Simulation summary

In6P5As (C222), -1.6% biaxial strain in the (001) plane | PBE | lattice constant a: 5.900 Å | lattice constant b: 17.70 Å | lattice constant c: 6.097 Å | density: 4.793 g/cm³ | mean distance to the nearest neighbour: 2.576 Å | shortest distance from In to its first shell of neighbours: 2.569 Å
Mn<sub>3</sub>CdLi<sub>2</sub>O<sub>8</sub> (R-3m), +3% biaxial (11-20) strain at constant perpendicular cell length | PBE | calculated band gap: 1.04 eV
silver orthothioarsenite (C2/c), -3% axial strain along [001] at fixed cross-section | HSE06@PBE | calculated band gap: 2.58 eV [experimental value: unstrained Ag3AsS3 (R3c): band gap 2.0 eV (approximate)]
InSc2AlN4 (P-4m2), -0.75% biaxial strain in the (001) plane | PBEsol | lattice constant a: 3.370 Å | lattice constant c: 9.491 Å | density: 4.432 g/cm³ | mean distance to the nearest neighbour: 2.036 Å | shortest distance from In to its first shell of neighbours: 2.148 Å | longest distance from In to its first shell of neighbours: 2.148 Å
zirconium orthogermanate (I-4m2), under biaxial strain of +3% in the (110) plane | SevenNet-0 (machine-learned potential) | volume: 13.3 Å³/atom [experimental value: unstrained ZrGeO4 (I41/a): volume 10.41 Å³/atom (diffraction)]
B2 TiCu (Pm-3m) | PBEsol | density of states within about 0.2 eV of the Fermi level: 0.868 states/eV per atom | mean Fermi velocity: 2.827 10⁵ m/s | spin polarisation near the Fermi level: -2.54 % | largest spin moment on one atom: 0.575 μB
VTa<sub>2</sub>O<sub>6</sub> (P4<sub>2</sub>/mnm), spin polarisation off | BLYP (remark: doubtful: it includes the strain energy of another functional's geometry) | energy relative to the ferromagnetic start: 773.5 meV per V atom
Al<sub>4</sub>P<sub>3</sub>As (Pm), under biaxial strain of +0.75% in the (100) plane | PBEsol | lattice constant a: 9.539 Å | lattice constant b: 3.935 Å | lattice constant c: 9.636 Å | density: 2.693 g/cm³ | mean distance to the nearest neighbour: 2.385 Å | shortest distance from Al to its first shell of neighbours: 2.368 Å
copper disulphide (Pnnm) | LDA (remark: doubtful: it includes the strain energy of another functional's geometry) | energy relative to the Pa-3 structure: 0.61 meV/atom
B1 rubidium chloride, under biaxial strain of -1.5% in the (001) plane | PET-MAD-S 1.6 (machine-learned potential) | energy relative to the unstrained cell: 2.325 meV/atom | mean in-plane stress, positive in tension: -0.727 GPa
α-Sn (Fd-3m) | GFN1-xTB (tight binding) | Vickers hardness (empirical estimate): 2.661 GPa | longitudinal speed of sound in a polycrystal: 3.791 km/s | transverse speed of sound in a polycrystal: 1.755 km/s | elastic Debye temperature: 180.9 K [experimental value: Debye temperature 210 K (gray); Sn (I41/amd): Vickers hardness 5 kgf/mm² (typical value), longitudinal speed of sound 3380 m/s (293 K), transverse speed of sound 1.67 km/s (293 K, isotropic solid)]
La<sub>2</sub>BeSb<sub>2</sub>Te (P-6m2), pressure: 1.5 GPa | rev-vdW-DF2 | hole mass (harmonic mean over directions): 0.423 m_e